Simulation summary

At the DFT (r2SCAN) level, TaSnSe2 (space group P-6m2, hexagonal) shows an average volume per atom of 23.7 Å³/atom.
When Li2CrF6 (P21/c) is measured, the volume is 10.38 Å³/atom (diffraction). According to r2SCAN+U, Li2CrF6 (space group P21/c) has an average volume per atom of 10.2 Å³/atom.
At the DFT (r2SCAN) level, LaNiN (space group P42/mmc) shows an average volume per atom of 16.4 Å³/atom.
At the DFT (r2SCAN) level, Pt2TmB (space group P6222, hexagonal) shows an average volume per atom of 15.9 Å³/atom.